Compound, Symmetry, Case, Method, Result, experimental value
CGeTi₂ MAX phase, P6₃/mmc, -, PET-MAD-S 1.6 (machine-learned potential), formation enthalpy -0.92 eV per atom, -
ClNa₃O, Pm3̄m, +1% biaxial strain in the (001) plane, r²SCAN, atomic volume 18.0 Å3/atom, unstrained ClNa3O (Pm-3m): volume 18.18 Å³/atom (diffraction)